Computed values

| formula | space group | system | experiment | method | remark | result |
|---|---|---|---|---|---|---|
| bismuth trisulfide | R-3m | - | Bi2S3 (Pnma): volume 25.11 Å³/atom (diffraction) | PET-MAD-S 1.6+D3(BJ) (machine-learned potential) | - | cell volume per atom 25.9 Å³ per atom |
| Si3Ge2Sn | Imm2 | (001) plane strained biaxially by +2.4%, remaining dimensions unchanged | - | DFT (PBE) | doubtful: the gap is so narrow that the bands may be crossed or inverted | computed direct band gap 0.092 eV |